First-principles data

formula & space group & system & functional & remark & result & experiment \\
\hline
LaCoCd5 & P4/mmm & - & r²SCAN & doubtful: the run may have ended in a false, metastable or unconverged electronic or spin state; without LO-TO splitting & highest phonon wavenumber at q = 0 (without LO–TO splitting) 185 cm^-1 & - \\
Ni$_2$In & Fd$\bar{3}$m, cubic & - & PBEsol & - & compression modulus 159 GPa & - \\
ZnAl$_2$GeO$_6$ & R3, rhombohedral & - & PBEsol & - & calculated VBM–CBM gap 3.45 eV & - \\
ZrTe & P4/nmm, tetragonal & +2.4% (001) biaxial strain & vdW-DF3-opt1 & - & atomic volume 25.0 A^3/atom & unstrained ZrTe (P-6m2): volume = 23.63 Å³/atom (diffraction) \\
LiSrRhF$_6$ & P312, trigonal & - & r²SCAN+SOC & - & atomic volume 13.8 A^3/atom & - \\
V$_5$Pd & Cmmm, orthorhombic & - & PET-OMAD-S (machine-learned potential) & - & atomic volume 13.2 A^3/atom & - \\
ScCuS$_2$ & P3m1, trigonal & - & HISS+SOC & - & lowest ω$_{opt}$(Γ) (< 0 if imaginary) 91.43 cm^-1 & - \\
ordered Ba$_{0.5}$Ca$_{0.5}$ZnSi & P$\bar{3}$m1, trigonal & fixed BaCaZn$_2$Ge$_2$ cell & r²SCAN & - & lowest ω$_{opt}$(Γ) (< 0 if imaginary) 82.75 cm^-1 & - \\
InCuSn & F$\bar{4}$3m, cubic & - & HSEsol & - & lowest ω$_{opt}$(Γ) (< 0 if imaginary) 119.0 cm^-1 & - \\
BaRhSbO$_6$ & P312, trigonal & - & optPBE-vdW & - & lowest ω$_{opt}$(Γ) (< 0 if imaginary) 89.05 cm^-1 & - \\
TiVAlN & P$\bar{6}$m2, hexagonal & - & HSE06 & - & atomic volume 12.1 A^3/atom & - \\
As$_2$OS$_2$ & Cmc2$_1$, orthorhombic & - & r²SCAN+D3(BJ) & - & atomic volume 20.2 A^3/atom & - \\
CuCN & R3m, rhombohedral & fixed AgCN cell & PET-MAD-S 1.6+D3(BJ) (machine-learned potential) & doubtful: it relaxed to a cell whose proportions differ from the given one's by over 8% & lowest ω$_{opt}$(Γ) (< 0 if imaginary) 200.7 cm^-1 & - \\
Ag$_2$CdGeS$_4$ & I$\bar{4}$, tetragonal & +0.75% (001) biaxial strain & HSE06 & - & calculated direct band gap 1.967 eV; strain energy E$_s$ 0.405 meV atom⁻¹; average in-plane normal stress (+ tensile, − compressive) 0.367 GPa & unstrained Ag2CdGeS4 (Pna21): optical gap = 2.32 eV (at an unstated temperature, by diffuse reflectance spectroscopy) \\
TaW$_5$Rh$_2$ & P$\bar{4}$m2, tetragonal & - & OFR2 & - & density of states within about 0.2 eV of the Fermi energy 1.083 states/eV per atom & - \\
KNa2As & R3m & on the lattice of KNa2P & PBEsol & - & calculated VBM–CBM gap 0.00 eV & - \\